Computed values

Crystal; Space group; System; experiment; Method; Remark; Result
RuNiAl2; No. 123; Fe on the Ni site (FeNi), 25% Fe substitution; -; GGA-PBEsol; -; near-Fermi-level density of states (DOS, window half-width ≈ 0.4 eV) 0.499 states/eV per atom
InGaSe2; No. 160; isolated sheet, 4L; -; SCAN; doubtful; ionization energy 5.06 eV
orthorhombic GeSe; -; isolated sheet, 1-layer slab; GeSe (Pnma): electron affinity = 4.27 eV (ionisation energy less the band gap); LDA; -; electron affinity 3.71 eV
Ga2Al3Sb5; No. 5; Si on the Ga site (SiGa), site fraction 1/6; -; GGA-PBEsol; doubtful; substitution energy 1.25 eV
ε-Ti2N; P42/mnm; -; a = 4.945, c = 3.034 Å (rutile), density = 4.91 g/cm³ (X-ray density); GGA-PBE; -; "lattice parameter a 4.954 Å; lattice parameter c 3.034 Å; ρ 4.895 g/cc; average nearest-neighbor distance 2.080 Å; shortest interatomic contact 2.080 Å"
Al2CO(11-20) slab; No. 187; 6.9 Å slab; -; GGA-PBE; -; ionization energy 5.21 eV
KNa2Cl3; Immm; -; -; GGA-PBEsol; -; cell volume per atom 24.9 Å^3/atom
Ga2PAs; No. 156; neutral As self-interstitial (As_i), 36-site supercell, all Δμ = 0 relative to the elemental phases; -; GGA-PBE; doubtful: it includes the strain energy of another functional's geometry; formation enthalpy 4.13 eV
ε-FeSi(001) slab; -; 6.6 Å slab; -; GGA-PBEsol; doubtful; work function 4.69 eV
FeCoPt; P3m1; (11-20) surface, 5.3 Å film; -; GGA-PBEsol; -; γ_surf 2.30 J/m²
HfSiSe(100) slab; No. 129; 7.1 Å slab; -; GGA-PBE; -; ionization energy 4.89 eV
MoSeTe; P-3m1; sheet, 4 layers; -; PBE+D3(BJ); -; calculated bandgap 0.41 eV